First-principles data

We ran PBEsol on Ca2MnAg3Ge4 (C222) and found that its E_f is -0.3 eV/atom.
When ordered W0.5Mo0.5Rh (Cmmm) is calculated with OFR2, the density of states within about 0.2 eV of the Fermi energy is 0.544 states/eV per atom.
We ran HSE06 on CuIn2PSe2 (I-4m2) (at 4 GPa) and found that its average volume per atom is 24 Å^3/atom.
We ran PBEsol on InGa6As7 (I-4m2) and found that its G_VRH is 39.76 GPa, its E_Hill is 99.52 GPa, its C11 is 126.9 GPa, its C12 is 24.24 GPa and its C13 is 48.50 GPa.
When YInO3 (Pnma) (at 6 GPa) is calculated with r²SCAN+D3(BJ)-ATM, the average volume per atom is 12 Å^3/atom. Measurements on YInO3 (P63cm) at ambient pressure find a volume of 13.86 Å³/atom (diffraction).
We ran PET-MAD-S 1.6 (machine-learned potential) on Cs4AuHCl2 (P2/m) (+1.5% uniaxial strain along [010]) and found that its lowest zone-center optical phonon frequency (negative if imaginary) is 24.17 cm⁻¹.
We ran HSE06 on Sc2HfN3 (I4/mmm) and found that its density of states within about 0.2 eV of the Fermi energy is 0.147 states/eV per atom, its G_VRH is 187.8 GPa, its E_Hill is 447.4 GPa, its C11 is 487.4 GPa, its C12 is 121.4 GPa and its C13 is 113.1 GPa.
We ran rigid-ion Morse (force field) on MgZn4O5 (C2/m) and found that its lowest zone-center optical phonon frequency (negative if imaginary) is 147.2 cm⁻¹.
When AlGa2P2Sb (Cm) is calculated with PET-OMAD-S (machine-learned potential), the highest zone-center phonon frequency of the computed cell is 420.1 cm⁻¹.
When PtN2 (Pa-3) (+1.5% uniaxial strain along [001]) is calculated with MACE-MPA-0 (machine-learned potential), the average volume per atom is 10 Å^3/atom.
We ran PET-OMAD-S (machine-learned potential) on HgGa4As4S (R3m) (remark: without LO-TO splitting) and found that its highest-frequency Γ mode without LO–TO splitting is 344 cm⁻¹.
When Lu2AsBi (R-3m) is calculated with PBEsol, the average volume per atom is 25 Å^3/atom.